Simulation summary

PBE+D3(BJ) gives TiSnSe4 (space group P-3m1) a formation enthalpy of -0.71 eV atom⁻¹.
Stillinger-Weber (force field) predicts that Hg2Cd4Se3Te3 (space group P3m1) has a cell volume per atom of 30.7 Å³ per atom.
PBE+U predicts that Gd3Rh3Al8 (space group Immm) has an a of 4.301 Å, a unit cell dimension b of 9.908 Å and a lattice constant c of 12.44 Å.
MACE-MPA-0 (machine-learned potential) gives L12 Ni3Mn a cell volume per atom of 11.4 Å³ per atom. Experiment gives it a volume of 11.60 Å³/atom (diffraction).
PET-OMAD-S+D3(BJ) (machine-learned potential) predicts that TaAs2 (space group C2/m) (under biaxial strain of +0.8% in the (010) plane) has a frequency of the lowest Γ-point optical mode (negative values denote imaginary frequencies) of 120.6 cm⁻¹.
GGA-PBEsol predicts that Al6P5As (space group P3m1) (under biaxial strain of +1% in the (0001) plane) has a strain energy of 2.253 meV/atom and an avg. in-plane stress (+ = tension) of 1.775 GPa.
PET-MAD-S 1.6 (machine-learned potential) gives LaIr3Si2 (space group P6/mmm) a cell volume per atom of 16.9 Å³ per atom.
PBE+D3(BJ) gives Ti4SSe6Te (space group Pm) a cell volume per atom of 21.4 Å³ per atom.